- WTiV2Si4 in Pmm2, -2.25% biaxial strain in the (100) plane, other dimensions held: GGA-PBEsol mean distance to the closest neighbouring atom 2.481 Å, smallest first-neighbour distance of vanadium 2.446 Å, longest V bond length in the first coordination shell 3.022 Å
- Ag3GaO3 in R32: MS2 density of electronic states g(E) within roughly 0.2 eV on either side of the Fermi level 0.513 states/eV per atom
- YTiO3 in Pm-3m: MACE-MPA-0 (machine-learned potential) bulk modulus B0 214 GPa [measured: YTiO3 (orthorhombic perovskite (GdFeO3 type), Pnma): bulk modulus = 163 GPa (295 K, synchrotron powder XRD in diamond-anvil cell)]
- indium metal in I4/mmm, ε_biax = +2.4% in the (001) plane: PBE+D3(BJ) calculated band gap 0.00 eV [measured: unstrained In (I4/mmm): band gap = 0 eV (a metal, no gap)]
- Cu2ClI in P3m1: SevenNet-0 (machine-learned potential) formation energy per atom -0.33 eV per atom
- Bi2Ge2Te5 in Cm: PET-OMat-S (machine-learned potential) formation energy per atom -0.11 eV per atom [measured: Bi2Ge2Te5 (P-3m1): formation enthalpy = -0.2418 eV/atom (powder, 298 K, EMF of concentration cells)]
- MoSe4Ta in P2/m, under 1.5 GPa: LDA (VWN) density of electronic states g(E) within roughly 0.2 eV on either side of the Fermi level 0.533 states/eV per atom
- CdO2Sn in P4mm: LDA V/N 15.9 Å3/atom